First-principles data

[LDA] rock-salt SmS, 4f electrons treated as valence: formation energy = -2.33 eV per atom [lab value: formation enthalpy -103.2 kcal/mol (298 K)]
[B3LYP] LiOH (space group P4/nmm): formation energy = -1.71 eV per atom [lab value: formation enthalpy -487.5 kJ/mol (298 K, reaction-solution calorimetry)]
[optB88-vdW] OsGe2 (space group C2/m): formation energy = -0.03 eV per atom
[r²SCAN+D4] celestine (SrSO₄) (space group Pnma, no. 62): formation energy = -2.47 eV per atom [lab value: formation enthalpy -1453.1 kJ/mol (298 K)]
[B3LYP] ScCo2 (space group Fd-3m): formation energy = -0.27 eV per atom [lab value: formation enthalpy -97.5 kJ/mol (give or take 0.022, by direct synthesis calorimetry)]
[revTPSS] monoclinic NiP₂: formation energy = -0.32 eV per atom [lab value: formation enthalpy -40 kcal/mol (298 K)]
[GGA-PBEsol] Cs3As (space group P63cm): formation energy = -0.30 eV per atom
[r²SCAN+D4] Ba1 Cu1 F1 S1 (space group P4/nmm, no. 129): formation energy = -2.29 eV per atom
[revPBE+D3] Ba2 Nb1 O6 Tb1 (space group I4/m, no. 87): formation energy = -3.08 eV per atom
[LAK] HoAu3 (space group Pmmn): formation energy = -0.72 eV per atom
[revPBE] RbAuI3 (space group C2/m) (remark: it relaxed far from the starting structure): formation energy = -0.70 eV per atom
[PET-OMATPES (a learned potential that was trained on r²SCAN), at its own relaxed structure and not DFT's] Co1 Zr2 (space group I4/mcm, no. 140): formation energy = -0.18 eV per atom [lab value: formation enthalpy -79.3 kJ/mol (by direct synthesis calorimetry)]